PBE predicts that a Pd_Sn center (site 2 of 3) in HfSn3O8 [Pmmm] (1 in 6) (remark: doubtful: it includes the strain energy of another functional's geometry) has a ΔE_sub of 3.81 eV. LDA gives a Ga_i⁰ center in Ga2S2Te [I4_1md] (30-atom cell, from the pure elements) (remark: doubtful: it includes the strain energy of another functional's geometry) a defect formation energy of 1.69 eV. AM05 predicts that the alpha-lead difluoride(001) surface [Pnma] (7.8 Å film) has an E_vac − E_CBM of 2.00 eV. r2SCAN predicts that BaZnOSe [Pm] has a computed energy gap of 1.34 eV. LDA predicts that the BaAlSi(11-20) surface [P-6m2] (4.3 Å film) (remark: doubtful) has a D(E) averaged from about 0.2 eV below to about 0.2 eV above EF of 1.227 states/eV per atom. HSE06 predicts that a (010)-oriented surface of ScTaO4 (scandium orthotantalate) [P-1] (15.3 Å film) has an ionisation energy of 4.57 eV. PBEsol gives the (11-20) surface of VNbCN [P3m1] (7.2 Å film) a D(E) averaged from about 0.2 eV below to about 0.2 eV above EF of 0.811 states/eV per atom. HSE06@PBE predicts that Ge2BiSb3Te8 [Pm] (remark: doubtful: the step to a band edge, which was taken from another method's bands, may not hold here) has a computed energy gap of 0.43 eV. PBE+D3(BJ) gives a neutral Se vacancy in TaNbS2Se2 [P-6m2] (24-atom cell, from the pure elements) a defect formation energy of 2.47 eV. HSEsol predicts that a sheet of PbSn3O4 [Amm2] (2 layers) (remark: doubtful) has an E_vac − E_CBM of 3.88 eV. PBE gives YAuGe [P6_3mc] an E_f of -0.86 eV/atom. WC predicts that Al2GaP3 [Cmc21] (remark: doubtful: it includes the strain energy of another functional's geometry) has an alloy formation enthalpy from the P63mc parent compounds GaP and AlP of 2.261 meV/atom. PBEsol predicts that the Zr2N(100) surface [P4_2/mnm] (10.7 Å film) has a WF of 3.36 eV. PBE gives a neutral In vacancy in InSb [P3m1] (36-atom cell) (remark: doubtful: the moment doesn't fit the electron count, so bands are partly filled on this k-mesh) a total magnetic moment per cell of 0.835 μB and a maximum site-projected spin moment of 0.043 μB. PBE gives Bi substituting for Cd (site 2 of 2) in Cd2SeSO8 [Pm] (1 in 4) a lattice parameter a of 5.035 Å, a b-axis lattice constant of 6.846 Å, a lattice constant c of 5.035 Å, a ⟨dNN⟩ (dopant site, 6-fold coordination) of 2.412 Å and a volume change per atom of 4.960 %. In the lab, MgSiO3 (Pbca) shows a volume of 10.42 Å³/atom (diffraction). rigid-ion Morse (force field) predicts that high-temperature clinoenstatite (magnesium metasilicate) has a volume per atom of 11.0 Å3/atom.